{"formula": "Li2B2H7(BH4)", "sg": "P1", "xc": "DFT (PBE)", "decomposition energy (negative if stable) [meV per atom]": 38}
{"formula": "tetragonal Li3TaS4", "sg": "P4_2/nmc", "xc": "r2SCAN meta-GGA", "ρ_calc [g/cc]": 3.14, "decomposition energy (negative if stable) [meV per atom]": 97, "energy of cohesion [eV atom⁻¹]": 4.35}
{"formula": "NaMnGa2O5", "sg": "C2/m", "case": "double counting: following, kelvin: 600", "xc": "PBEsol+DMFT at 600 K, paramagnetic", "paramagnetic bandgap E_g calculated with DMFT [eV]": 2.8, "largest dynamically screened local magnetic moment along a single axis in the paramagnetic phase (DMFT) [Bohr magnetons]": 3.9, "largest DMFT instantaneous on-site magnetic moment (z component) [Bohr magnetons]": 4.00}
{"formula": "triclinic Ag2AsCl5", "sg": "P-1", "xc": "r2SCAN meta-GGA", "volume [Å3/atom]": 26.2}
{"formula": "monoclinic BiWSe3", "sg": "P2_1", "xc": "DFT (PBE)", "computed VBM–CBM gap [eV]": 0.00}
{"formula": "NiHfO3", "sg": "R-3", "xc": "r²SCAN+U", "formation energy from the elements [eV atom⁻¹]": -2.72}
{"formula": "KFeF3", "sg": "Cmmm", "xc": "HSE06 hybrid DFT", "redshift of the HSE06 gap E_g upon FM alignment of the moments [eV]": 0.55, "E_g (HSE06, FM) [eV]": 3.30}
{"formula": "Ca3N2", "sg": "Ia-3", "xc": "r2SCAN meta-GGA", "formation energy from the elements [eV atom⁻¹]": -0.95, "measured": "formation enthalpy = -103.2 kcal/mol"}
{"formula": "tetragonal MnCrSbO6", "sg": "P4_2nm", "xc": "r²SCAN+U", "max. atomic moment [Bohr magnetons]": 2.58, "saturation magnetization [T]": 0.00, "E(lowest non-FM order) − E(FM) [meV per magnetic atom]": -7}
{"formula": "tetragonal K3AlF6", "sg": "I4/m", "xc": "r²SCAN0", "formation energy from the elements [eV atom⁻¹]": -3.51, "measured": "K3AlF6 (I41/a): formation enthalpy = -3330 kJ/mol (298 K, thermochemical tables)"}
{"formula": "tetragonal Mn4Ni4SnAs3", "sg": "I-42m", "xc": "r2SCAN meta-GGA", "formation energy from the elements [eV atom⁻¹]": -0.35}
{"formula": "orthorhombic Zr2Ni3Si4", "sg": "Cmce", "xc": "r2SCAN meta-GGA", "ρ_calc [g/cc]": 6.42, "decomposition energy (negative if stable) [meV per atom]": 6, "energy of cohesion [eV atom⁻¹]": 5.70, "DOS at the Fermi level [per eV per atom]": 0.35}
{"formula": "monoclinic NaNb3O6", "sg": "C2/m", "xc": "r2SCAN meta-GGA", "magnetization M [μ_B/atom]": 0.00}
{"formula": "Hf3Zr2SnSb3", "sg": "Cmcm", "xc": "r2SCAN meta-GGA", "formation energy from the elements [eV atom⁻¹]": -0.61}
{"formula": "orthorhombic CaYSc2O5", "sg": "Cmcm", "xc": "DFT (PBE)", "volume [Å3/atom]": 12.6}
{"formula": "Cs2TiVBr6", "sg": "P-3m1", "xc": "r²SCAN+U", "remark": "the magnetic order is undecided", "magnetization M [μ_B/atom]": 0.00}